Calculated properties

Formula; Symmetry; System; experiment; Functional; Result
ScNb3Tc2Ru2H; P4/mmm, No. 123; -; -; DFT-r2SCAN; atomic volume 14.6 A^3/atom
MgNi3O7; R-3, No. 148; -; -; r2SCAN+U; incompressibility 114 GPa
YZrAl6; P4/mmm, No. 123; -; -; DFT-r2SCAN; heat of formation -0.47 eV/atom
Na8InGa17(N3)8N18; Pm, No. 6; -; -; DFT-r2SCAN; computed bandgap energy 1.99 eV
KMg2BiSe; Cmcm; -; -; DFT-HSE06; computed bandgap energy 1.88 eV
LaHfO2N oxynitride perovskite; -; -; -; r2SCAN, of the electrons alone, at long wavelengths; "birefringence magnitude 0.144; optical index n 2.454"
NbMoO4; P2_12_12, No. 18; -; -; r2SCAN+U; net magnetization 0.00 μ_B/atom
Mg5Al16O3; I4mm, No. 107; -; -; DFT-r2SCAN; net magnetization 0.00 μ_B/atom
LiCuSb; F-43m, No. 216; -; -; DFT-r2SCAN; computed bandgap energy 0.00 eV
CsBa5Ta3Nb3O18; Pmm2, No. 25; -; -; DFT-r2SCAN; heat of formation -3.07 eV/atom
PdPtS2; I4122; (116) surface; -; DFT-r2SCAN; surface energy σ 1.07 J m-2
Sc3B4O; P6_3/mmc, No. 194; -; -; DFT-r2SCAN; "modulus of elasticity in shear 184 GPa; elastic modulus 419 GPa"
orthorhombic bismuth niobate; -; -; -; DFT-r2SCAN; net magnetization 0.00 μ_B/atom
Zr3Ag(211) surface; Pm-3m, No. 221; -; -; r2SCAN+rVV10; surface energy σ 1.97 J m-2
LiIn2Bi; P4/mmm; -; -; DFT-r2SCAN; net magnetization 0.00 μ_B/atom
HgIn2Te2; P2_1/m, No. 11; -; -; Eliashberg theory (on r2SCAN's linear response, with PBEsol's spin-orbit correction); "r2SCAN electronic specific heat coefficient γ, including any spin-orbit correction 8.49 mJ/(mol K²); r2SCAN superconducting critical temperature from the anisotropic Eliashberg equations with any spin–orbit coupling (SOC) correction applied 3.3 K; electron-phonon interaction constant λ 1.00; superconducting transition temperature from isotropic Eliashberg theory 3.2 K; superconducting gap variation across the Fermi surface (r2SCAN, SOC-corrected where applicable) 28 %; clean-limit λL (r2SCAN, SOC-corrected where applicable) 69 nm"
CaInF3; R3m, No. 160; -; -; DFT-r2SCAN; "modulus of elasticity in shear 18 GPa; elastic modulus 46 GPa"
mercuric iodate; P2_1, No. 4; -; volume = 15.78 Å³/atom (diffraction); r2SCAN+rVV10; atomic volume 15.5 A^3/atom
lithium bromide; P6_3/mmc, No. 194; -; LiBr (Fm-3m): band gap = 7.9 eV; DFT-HSE06; computed minimum direct energy gap 6.18 eV
Hf3Zr2C2; P3m1; -; -; DFT-PBEsol; "modulus of elasticity in shear 72 GPa; elastic modulus 183 GPa"
Ba2SnSbO6; P4/mmm, No. 123; -; -; r2SCAN+rVV10; "difference in %R between polarizations (λ = 633 nm) 4 points; ⟨ε2^inter⟩ (λ = 800–2500 nm) 5.0; volume-normalized absorption cross-section of a small spherical particle in water, averaged over λ = 700–1350 nm 13.8 μm² per μm³; volume-normalized absorption cross-section of a small spherical particle in water, averaged over λ = 400–700 nm 12.9 μm² per μm³"
CuAuHg; F-43m, No. 216; -; -; r2SCAN+rVV10; "mass density 13.80 g cm⁻³; E_compound − E_competing phases 159 meV/atom; atomization energy per atom 2.77 eV/atom; D(EF) 0.30 per eV per atom"
KVO2; C2/m, No. 12; -; -; r2SCAN+U; "mass density 4.10 g cm⁻³; E_compound − E_competing phases 34 meV/atom"
BiSb3O6; P213; -; -; DFT-HSE06; heat of formation -1.14 eV/atom